Simulation summary

DFT-r2SCAN run on NaLaO2 (I41/amd) finished: shear modulus = 36 GPa, Young's modulus = 94 GPa
r²SCAN+rVV10 run on Li5CuAs2 (P-6m2) finished: magnetic moment = 0.00 μB per atom
evGW0 run on plumboselite (Pb3O2(SeO3)) (Cmc21, no. 36) finished: calculated band gap = 3.95 eV
r²SCAN linear response run on nickel cobalt oxide (NiCoO3) (R3, no. 146), transition: Curie finished: Curie-Weiss temperature by linear response = 123 K, magnon bandwidth by linear response = 599 meV, spin-wave stiffness by linear response = 322 meV Å²
r²SCAN+rVV10 run on AgGa2S3I (Cm) finished: volume = 24.2 Å³ per atom
r²SCANh run on Cu3PS4 (P-43m) finished: volume = 17.2 Å³ per atom; vs measured: Cu3PS4 (Pmn21): volume = 17.52 Å³/atom (diffraction)
DFT-PBE run on Li-Ni-Ga compound Li2Ni5Ga (I4/mmm, no. 139) finished: volume = 11.2 Å³ per atom
r²SCANh run on beryllium scandium gallium sulfide (BeScGaS4) (Pnma, no. 62) finished: volume = 19.4 Å³ per atom
DFT-r2SCAN run on NaMnO2 (P21/c) finished: formation energy = -2.03 eV per atom
DFT-r2SCAN run on nickel zinc carbide (Ni3ZnC) (Pm-3m, no. 221) finished: formation energy = -0.05 eV per atom
r²SCAN+U run on silver manganese oxide (AgMn3O6) (P2/m, no. 10) finished: largest atomic moment = 3.29 μB, magnetisation = 0.09 T, lead of parallel spins over the best other order = -14 meV per magnetic atom
DFT-r2SCAN run on LuAlO3 (Ia-3) finished: density = 7.40 g/cm³, energy above competing phases = 42 meV/atom, cohesive energy = 6.86 eV/atom; vs measured: LuAlO3 (Pnma): density = 8.4 g/cm³ (298 K, Ce-activated)
DFT-r2SCAN run on Rb2KVO4 (P21/m) finished: calculated band gap = 4.44 eV
DFT-r2SCAN run on Cs2Sb2O5 (P4/nmm, no. 129) finished: volume = 23.3 Å³ per atom
DFT-r2SCAN run on Ca-Au-In compound CaAu4In (Cmmm, no. 65) finished: magnetic moment = 0.00 μB per atom
r²SCANh run on lithium copper oxide (Li5CuO3) (Immm, no. 71) finished: calculated band gap = 3.87 eV
DFT-r2SCAN run on BaSc(BO3)(CO3) (R3c) finished: bulk modulus = 84 GPa
DFT-r2SCAN run on LiPrPtSn (P63mc) finished: density = 8.81 g/cm³, energy above competing phases = 64 meV/atom, states at Fermi level = 0.49 per eV per atom
r²SCAN+rVV10 run on potassium silver chloride (KAgCl2) (P-3m1, no. 164) finished: formation energy = -1.43 eV per atom
r²SCAN+D4 run on Si(NH3)H3I (Pmn21, no. 31) finished: volume = 13.9 Å³ per atom
r²SCAN+rVV10 run on Cr(SeO3)2 (P21/c, no. 14) finished: largest atomic moment = 1.76 μB, magnetisation = 0.20 T, lead of parallel spins over the best other order = 8 meV per magnetic atom
DFT-r2SCAN run on sodium aluminum arsenide (Na3AlAs2) (Ibam, no. 72) finished: electronic permittivity by r2SCAN = 6.40
DFT-PBE run on Sc-Rh-Pt-Sn compound Sc3RhPt2Sn3 (P-62m, no. 189) finished: density = 9.35 g/cm³, energy above competing phases = -41 meV/atom, cohesive energy = 5.28 eV/atom, states at Fermi level = 0.30 per eV per atom
DFT-r2SCAN run on InSBr (Pmn21, no. 31) finished: magnetic moment = 0.00 μB per atom